DFT results

When CdS (space group P3221, No. 154) is calculated with rev-vdW-DF2, the highest Gamma-point phonon wavenumber of the calculated cell is 284.9 cm⁻¹.

When HgAlSI (space group P3m1, No. 156) is calculated with PBEsol, the highest Gamma-point phonon wavenumber of the calculated cell is 444.6 cm⁻¹.

When NiAs-type CoS (space group P63/mmc, No. 194) is calculated with PET-OMat-S (machine-learned potential), the highest Gamma-point phonon wavenumber of the calculated cell is 359.3 cm⁻¹.

We ran MACE-MPA-0 (machine-learned potential) on RuO2 (space group Pnnm) (on the lattice of RuN2) and found that its highest Gamma-point phonon wavenumber of the calculated cell is 739.3 cm⁻¹.

When BeZnAt4 (space group C2, No. 5) is calculated with optPBE-vdW, the highest Gamma-point phonon wavenumber of the calculated cell is 384.3 cm⁻¹ and the energy relative to the composition-weighted average of BeAt2 and ZnAt2 in their Ibam forms is 7.585 meV atom⁻¹.

We ran r2SCAN on In2AlPAs2 (space group Cm) and found that its highest Gamma-point phonon wavenumber of the calculated cell is 410.3 cm⁻¹.

When GaVO4 (space group C2/m, No. 12) is calculated with MACE-MPA-0 (machine-learned potential), the highest Gamma-point phonon wavenumber of the calculated cell is 905.5 cm⁻¹.

We ran PBEsol on Hf2TiSiO8 (space group I-4m2, No. 119) and found that its highest Gamma-point phonon wavenumber of the calculated cell is 962.3 cm⁻¹ and its energy relative to the composition-weighted average of HfSiO4 and HfTiO4 in their I41/amd forms is 9.638 meV atom⁻¹.

When Rb3LuBrCl5 (space group P1, No. 1) is calculated with r2SCAN, the highest Gamma-point phonon wavenumber of the calculated cell is 268.0 cm⁻¹ and the energy relative to the composition-weighted average of Rb3LuCl6 and Rb3LuBr6 in their R-3 forms is -2.376 meV atom⁻¹.

When YCu (space group Pm-3m, No. 221) is calculated with PBEsol, the highest Gamma-point phonon wavenumber of the calculated cell is 159.9 cm⁻¹, the ν (Hill average) is 0.296, the longitudinal wave speed cL in a polycrystal is 4.500 km/s, the polycrystalline transverse sound velocity is 2.421 km/s and the θD from elastic constants is 296.2 K. Experiment gives it a Poisson's ratio of 0.3 (from measured elastic constants). Experiment gives YCu (Pnma) a Debye temperature of 260 K (calorimetric, calorimetry 2-80 K).

We ran HSE06 on Cs2NaAsBr5Cl (space group I4mm, No. 107) and found that its highest Gamma-point phonon wavenumber of the calculated cell is 204.5 cm⁻¹ and its energy relative to the composition-weighted average of Cs2NaAsBr6 and Cs2NaAsCl6 in their Fm-3m forms is 2.051 meV atom⁻¹.

We ran r2SCAN on cubic perovskite LiTaO3 and found that its highest Gamma-point phonon wavenumber of the calculated cell is 1007 cm⁻¹.

When ordered Mg0.25Cd0.5Zn0.25Se (space group Cm, No. 8) is calculated with N12, the highest Gamma-point phonon wavenumber of the calculated cell is 290.2 cm⁻¹.

When BeHg3Te2S2 (space group Cmm2, No. 35) is calculated with PBEsol, the highest Gamma-point phonon wavenumber of the calculated cell is 535.6 cm⁻¹.

When Ca2VO3 (space group Immm, No. 71) (uniaxial strain ∥ [010]: +1.6%) is calculated with HSE06, the highest Gamma-point phonon wavenumber of the calculated cell is 508.3 cm⁻¹, the largest on-site spin moment is 2.410 Bohr magnetons, the E_strained − E_unstrained is 2.318 meV atom⁻¹ and the uniaxial stress (+ tensile, − compressive) is 3.659 GPa.

When zinc-blende GeC (space group F-43m) is calculated with r2SCAN, the highest Gamma-point phonon wavenumber of the calculated cell is 671.8 cm⁻¹.